DFT results

crystal & space group & system & theory & remark & result & measured \\
\hline
ErTlSe2 & R-3m & - & HSE03 & - & magnetic moment 0.8 Bohr magnetons per atom & - \\
La2ScAlO6 (lanthanum scandium aluminum oxide) & P4/mmm, no. 123 & - & GGA-PBEsol & - & average electron effective mass 0.59 m₀ & - \\
AuGaSe2 (gold gallium selenide) & P3m1, no. 156 & constrained to the AuScSe2 lattice & DFT-LDA & - & DOS within ~0.2 eV of EF 0.273 states/eV per atom & - \\
Y2SSe2 & P-6m2 & -1% biaxial strain in the (0001) plane & GGA-PBEsol & without LO-TO splitting & highest-frequency Γ mode without LO–TO splitting 398 cm-1 & - \\
CeFeCoGe2 (cerium iron cobalt germanide) & I-4m2, no. 119 & (001)-plane biaxial strain: -1% & PET-OMat-S (machine-learned potential) & - & strain energy 2.229 meV atom⁻¹; average in-plane stress (tensile positive) -2.168 GPa & - \\
WTiO4 (tungsten titanium oxide) & P2_1/c, no. 14 & [100] axis strained by +2%, remaining dimensions unchanged & GGA-PBE & - & mean nearest-neighbour (NN) spacing 2.001 Å; shortest center-to-vertex distance in the Ti coordination polyhedron 2.026 Å; longest Ti bond length in the first coordination shell 2.065 Å & - \\
Ru2Cl3Br3 & Pm & +1% biaxial strain in the (001) plane & r2SCAN+D3(BJ)-ATM & doubtful & DOS within ~0.4 eV of EF 0.577 states/eV per atom & - \\
Mg6SSeTe4 & C222, no. 21 & - & r²SCAN & - & average electron effective mass 0.25 m₀ & - \\
P-AuBr & - & under uniaxial strain of -1.5% in the [100] direction & PBE+D3(BJ) & - & lowest ω_opt(Γ) (< 0 if imaginary) 21.24 cm-1 & - \\
Cu2InAlO4 (copper indium aluminum oxide) & P-3m1, no. 164 & - & GGA-PBEsol & doubtful & static dielectric constant κ 10 & - \\
SrAlGe & P-6m2 & - & GGA-PBEsol & - & formation enthalpy -0.5 eV atom⁻¹ & - \\
Ba3ZrTi2O9 (barium zirconium titanium oxide) & P4mm, no. 99 & (001)-plane biaxial strain: +2%, cell clamped out of plane & GGA-PBEsol & - & mean nearest-neighbour (NN) spacing 2.168 Å; shortest center-to-vertex distance in the O coordination polyhedron 1.866 Å; longest O bond length in the first coordination shell 2.071 Å & - \\
Cu2O (copper oxide) & Pn-3m, no. 224 & - & r2SCAN+rVV10 & - & Voigt-Reuss-Hill Poisson ratio ν_VRH 0.486; longitudinal sound velocity vl (polycrystalline) 4.649 km s⁻¹; transverse wave speed cT in a polycrystalline solid 0.765 km s⁻¹; θD^el 111.5 K & Poisson's ratio 0.455 (Cu2O type, Hill average from single-crystal elastic constants, ultrasonic pulse), longitudinal speed of sound 4.5 km/s (single crystal), Debye temperature 181 K (from elastic constants) \\
EuPtAlGe2 (europium platinum aluminum germanide) & Imm2, no. 44 & - & GGA-PBEsol & - & total DOS at the Fermi energy 0.497 states/eV per atom; spin polarization near EF 42.31 %; largest atomic spin magnetic moment 6.666 μB & - \\
Mo2SeTe3 & - & nanosheet, uniaxial strain of +1% parallel to the shortest primitive vector & GGA-PBE & doubtful & E_vac − E_VBM 5.1 eV & - \\
Ga3AlO6 (gallium aluminum oxide) & R3, no. 146 & - & revPBE & - & formation enthalpy -1.9 eV atom⁻¹ & - \\